First-principles data

## (110) AlSb surface, 13.1 Å thick layer
DFT (PBEsol) results
calculated band-gap energy: 0.58 eV
experiment: bulk AlSb (zincblende, F-43m): band gap = 1.62 eV

## LaCuOSe in P4/nmm, (100) surface, 6.0 Å film
HSE06 hybrid DFT results
calculated band-gap energy: 1.85 eV
experiment: bulk LaCuOSe (ZrCuSiAs type, P4/nmm): band gap = 2.8 eV

## (110) cubic BN surface in #216, 7.7 Å thick layer
HSE03 results
calculated band-gap energy: 3.60 eV
experiment: bulk BN (cubic, F-43m): band gap = 6.1 eV (single crystal, indirect, absorption onset, reflectance and transmittance)

## Ga6AsP4N in P1
HSE06@PBE results
calculated band-gap energy: 0.76 eV

## (100) orthorhombic ordered ZnS₀.₈Se₀.₂ surface in #44, 5.7 Å thick layer
PBE0@PBE results
calculated band-gap energy: 4.10 eV

## rutile-type SiO₂
PBE0@PBE results
calculated band-gap energy: 8.44 eV
experiment: optical gap = 8.75 eV (single crystal, 290 K, optical absorption threshold)

## Co, (110)-cut slab, thickness ≈ 8 Å
DFT (PBE) results
calculated band-gap energy: 0.00 eV

## Bi₂Sb₂SeTe₅, 2D form
revPBE+D3(BJ) results
calculated band-gap energy: 0.67 eV

## (010) rhombohedral ordered CdSe₀.₂Te₀.₈ surface in #160, 4.5 Å thick layer
DFT-LDA results
calculated band-gap energy: 1.86 eV
experiment: bulk CdSe0.2Te0.8 (alloy, F-43m): band gap = 1.43 eV (photoluminescence)

## (100) orthorhombic Ga₂S₃ surface in #44, 7.3 Å thick layer
PBEsol+D3 results
calculated band-gap energy: 2.23 eV
experiment: bulk Ga2S3 (α): band gap = 3.42 eV (77 K, transmission and reflectivity)

## tetragonal Zr₂TiN₃ in #139
DFT (PBE) results
calculated band-gap energy: 0.00 eV

## (112̄0) trigonal ordered Ga₀.₅Al₀.₅N surface in #156, 9.5 Å thick layer
HSE06@PBE results
calculated band-gap energy: 3.49 eV

## α-SnSe in Pnma, sheet, 4 layers
GLLB-SC results
calculated band-gap energy: 1.36 eV
experiment: SnSe (alpha phase, Pnma): band gap = 1.4 eV (few layers, film, 6 layers, 4.2 K, scanning tunneling spectroscopy)

## Zr2Si3Ge in C2, (100) surface, 4.5 Å film
DFT (PBE) results
calculated band-gap energy: 0.00 eV

## Hf2ZrC3 in Immm, (010) surface, 9.3 Å film
DFT (PBEsol) results
calculated band-gap energy: 0.00 eV

## HfSnSi2O8 in Immm
HSE06@PBE results
calculated band-gap energy: 4.45 eV

## WMoSe4 in C2/m
PBE+D3(BJ) results
calculated band-gap energy: 0.80 eV
experiment: Mo0.5W0.5Se2 (monolayer, P63/mmc): optical gap = 1.57 eV (monolayer, 300 K, photoluminescence)

## hexagonal Na₆SbBi in #187
DFT (PBEsol) results
remark: doubtful: the gap is so narrow that the bands may be crossed or inverted
calculated band-gap energy: 0.05 eV

## (100) orthorhombic La₄N₂S₃ surface in #58, 13.6 Å thick layer
HSE03 results
remark: doubtful: the cells may differ in a second way, such as a distortion that only some of them made, so their differences needn't come from the stated change
calculated band-gap energy: 0.89 eV

## Bi₂S₃, 2D form
revPBE results
calculated band-gap energy: 1.17 eV

## (100) tetragonal In₂AlSb₃ surface in #119, 4.6 Å thick layer
HSE06@PBE results
calculated band-gap energy: 1.61 eV

## (001) orthorhombic WMo₂Si₆ surface in #21, 19.7 Å thick layer
DFT-LDA results
calculated band-gap energy: 0.00 eV

## orthorhombic Pb₆Zn₂Se₃Te₅ in #38
HSE06 hybrid DFT results
calculated band-gap energy: 0.27 eV

## trigonal Al₃InC₂O₂ in #156
r2SCAN meta-GGA results
calculated band-gap energy: 0.00 eV